DFT results

(010)-oriented 6H-IrO₃Sr surface by r2SCAN => work function 3.9 eV; vs observed: IrO3Sr (orthorhombic perovskite, Pnma): work function = 5.3 eV (film, XPS secondary electron cut-off)
(001)-oriented BNiV surface [Pnma, #62], without spin polarization by r2SCAN => work function 4.0 eV
(202̄1)-oriented InPt surface [P6₃/mmc, #194] by r2SCAN => work function 4.3 eV
(211)-oriented CsCl-type IrTm surface by r2SCAN => work function 3.4 eV